First-principles data

LiAl2 (Fm-3m); WC; N(E) within ~0.2 eV of EF: 0.385 states/eV per atom; Fermi-surface average of vF: 10.92 10⁵ m/s
SnGeCS (R3m); DFT (PBEsol); N(E) within ~0.2 eV of EF: 0.275 states/eV per atom; Fermi-surface average of vF: 7.150 10⁵ m/s
W2MoSi6 (Fmmm); revTPSS (remark: doubtful); N(E) within ~0.2 eV of EF: 0.077 states/eV per atom
vanadium(IV) sulfide, ultrathin sheet; DFT (PBEsol) (remark: doubtful: a missing or small moment may come from starting with too little spin, or none); N(E) within ~0.2 eV of EF: 0.777 states/eV per atom
Au3Li (Pm-3m); r2SCAN meta-GGA (remark: doubtful); N(E) within ~0.2 eV of EF: 0.244 states/eV per atom; Fermi-surface average of vF: 8.472 10⁵ m/s
Co2Ni2GeSi3 (Pm); DFT (PBEsol); N(E) within ~0.2 eV of EF: 0.381 states/eV per atom
WTaSe2Te2 (P-6m2), +0.8% uniaxial strain parallel to [1-100]; vdW-DF-C09; N(E) within ~0.2 eV of EF: 0.544 states/eV per atom
WC-type vanadium(III) nitride, +1% uniaxial strain parallel to [1-100]; DFT (PBEsol) (remark: doubtful); N(E) within ~0.2 eV of EF: 0.159 states/eV per atom
molybdenum mononitride (P63/mmc), +1.6% uniaxial strain parallel to [11-20]; DFT (PBEsol); N(E) within ~0.2 eV of EF: 0.387 states/eV per atom; strain energy: 3.977 meV atom⁻¹; stress along the uniaxial loading direction (positive for tension): 8.235 GPa
LiPd (P-6m2); DFT (PBEsol); N(E) within ~0.2 eV of EF: 0.324 states/eV per atom; Fermi-surface average of vF: 7.491 10⁵ m/s
α-elemental tin; r2SCAN meta-GGA; N(E) within ~0.2 eV of EF: 0.029 states/eV per atom; Voigt–Reuss–Hill shear modulus: 25.37 GPa; Hill-averaged Young's modulus: 63.74 GPa; elastic stiffness c11: 67.49 GPa; elastic stiffness c12: 31.59 GPa; elastic stiffness c44: 32.00 GPa; vs measured: C11 69.1 GPa (α (diamond cubic)), C12 29.3 GPa (semiconducting form), C44 36.2 GPa (inelastic neutron scattering); Sn (I41/amd): shear modulus 21 GPa, Young's modulus 55 GPa (298 K)
CsCl-type CaCd; r2SCAN meta-GGA; N(E) within ~0.2 eV of EF: 0.595 states/eV per atom; Fermi-surface average of vF: 7.954 10⁵ m/s
VSeTe, ultrathin sheet; DFT-LDA; N(E) within ~0.2 eV of EF: 0.911 states/eV per atom; spin polarisation in the vicinity of the Fermi level: -0.37 %; maximum local spin moment: 0.455 Bohr magnetons
CaCuPbO4 (I4mm); r2SCAN meta-GGA; N(E) within ~0.2 eV of EF: 0.274 states/eV per atom
AlB2-type scandium diboride (P6/mmm); r2SCAN meta-GGA; N(E) within ~0.2 eV of EF: 0.281 states/eV per atom; Fermi-surface average of vF: 6.319 10⁵ m/s; Voigt–Reuss–Hill shear modulus: 202.6 GPa; Hill-averaged Young's modulus: 452.0 GPa; elastic stiffness c11: 510.6 GPa; elastic stiffness c12: 46.98 GPa; vs measured: Young's modulus 480 GPa (experiment quoted from Levchenko et al.)
rock-salt GaP (Fm-3m), at 1.5 GPa; vdW-DF-cx; N(E) within ~0.2 eV of EF: 0.516 states/eV per atom; Fermi-surface average of vF: 8.517 10⁵ m/s